Mg3Ge2CN6 (space group C2/m) | DFT (LDA) (remark: doubtful: it includes the strain energy of another functional's geometry) | ΔH_mix relative to MgCN2 (R-3m) and MgGeN2 (R-3m) 398.4 meV atom⁻¹
trigonal Nb3Ti2Mo4 intermetallic (space group P-3m1) | HSE12 | calculated E_g 0.00 eV
tetragonal Mo2RuNi intermetallic (space group P4/mmm) | DFT (PBEsol) | lowest Γ-point phonon frequency excluding acoustic modes (imaginary reported as negative) 144.2 cm^-1 | phonon contribution to the basal-plane electrical resistivity at room temperature 13.29 μΩ·cm | ρ_ph(300 K) along c 12.11 μΩ·cm | electron-phonon coupling strength λ 0.558 | electronic MFP λ_e (T = 300 K) 7.016 nm
beta-tungsten diphosphide, +2% biaxial strain in the (100) plane, other dimensions held | HSEsol+SOC | D(E) averaged from about 0.2 eV below to about 0.2 eV above E_F 0.132 states/eV per atom | strain energy 19.06 meV atom⁻¹ | mean in-plane stress (negative in compression) 10.19 GPa
monoclinic Cd3SbBr2Cl (space group Pm) | PET-OMAD-S (machine-learned potential) | V/N 37.1 Å³/atom
monoclinic zinc mercury selenide ZnHg3Se4 (space group Cm) | AM05+U (remark: doubtful: it includes the strain energy of another functional's geometry) | ΔH_mix relative to ZnSe (P63mc) and HgSe (P63mc) 21.26 meV atom⁻¹
NiGe (space group P4/nmm) | PBEsol+DMFT | max. long-lived d moment (PM state) 0.037 μB | largest instantaneous d-electron local moment 0.978 μB | quasiparticle mass enhancement 1.163
tetragonal beryllium lithium tin sulfide BeLi2SnS4 (space group I-4) | DFT (r2SCAN) | electron effective mass 0.50 m_0
orthorhombic sodium indium iodide NaIn2I3 (space group Immm) | PET-MAD-S 1.6 (machine-learned potential) | ΔE_f -0.94 eV atom⁻¹
hexagonal lead monotelluride (space group P63/mmc) | DFT (r2SCAN) | lowest Γ-point phonon frequency excluding acoustic modes (imaginary reported as negative) -29.41 cm^-1
tetragonal francium strontium fluoride FrSr2F5 (space group I4/mmm) | DFT (PBEsol) (remark: doubtful) | hole conductivity effective mass (directional harmonic mean) 3.338 m_0
cubic V3CrRu4 intermetallic (space group Im-3m) | DFT (PBEsol) (remark: doubtful: the cell and its end members may not have kept one structure) | ΔH_mix relative to VRu (Pm-3m) and CrRu (Pm-3m) -24.29 meV atom⁻¹
cadmium germanium diphosphide chalcopyrite | HISS | V/N 22.1 Å³/atom [experiment: volume 22.15 Å³/atom (diffraction)]
monoclinic vanadium carbide V4C3 (space group C2/m) | PET-MAD-S 1.6 (machine-learned potential) | G_VRH 132.1 GPa | VRH Young's modulus 331.5 GPa | total energy with respect to the Cmmm structure 51.65 meV atom⁻¹ | ν_VRH 0.255 | speed of sound (longitudinal, polycrystalline) 8.333 km/s | transverse acoustic velocity v_T in polycrystalline form 4.782 km/s
tetragonal BaMgSiSn2 (space group I-4m2), on the lattice of BaMgGaSn2 | SevenNet-0 (machine-learned potential) | lowest Γ-point phonon frequency excluding acoustic modes (imaginary reported as negative) -33.58 cm^-1
tetragonal magnesium cadmium mercury sulfide MgCd2HgS4 (space group I-42m), +1% biaxial strain in the (001) plane | B3LYP+SOC | calculated direct gap E_g,dir 2.380 eV
orthorhombic cobalt manganese nickel boride Co4MnNi3B4 (space group Amm2) | PBEsol+DMFT | calculated E_g 0.00 eV
CuSn2 (space group Fm-3m) | hybrid DFT (HSE06) | lowest Γ-point phonon frequency excluding acoustic modes (imaginary reported as negative) 107.5 cm^-1
orthorhombic CdMg4SSe4 (space group Imm2) | DFT (PBEsol) (remark: without LO-TO splitting) | ω_max(Γ) 348 cm^-1
cubic PdGa2 intermetallic (space group Fm-3m) | DFT (r2SCAN) | ΔE_f -0.44 eV atom⁻¹
orthorhombic CdZn3SeTe3 (space group Amm2) | DFT (PBEsol) | lowest Γ-point phonon frequency excluding acoustic modes (imaginary reported as negative) 37.62 cm^-1
Sc2YN3 (space group Pmmn) | hybrid DFT (HSE06) (remark: doubtful) | electron effective mass 0.24 m_0
orthorhombic Cd3BeSeTe3 (space group Pmm2), on the lattice of Hg3BeSeTe3 | DFT (PBEsol) (remark: without LO-TO splitting) | ω_max(Γ) 441 cm^-1
HfSiO4 (space group I41/amd), +1% uniaxial strain along [001] | hybrid DFT (HSE06) | calculated E_g 7.22 eV [experiment: unstrained HfSiO4 (amorphous): band gap 6.0 eV]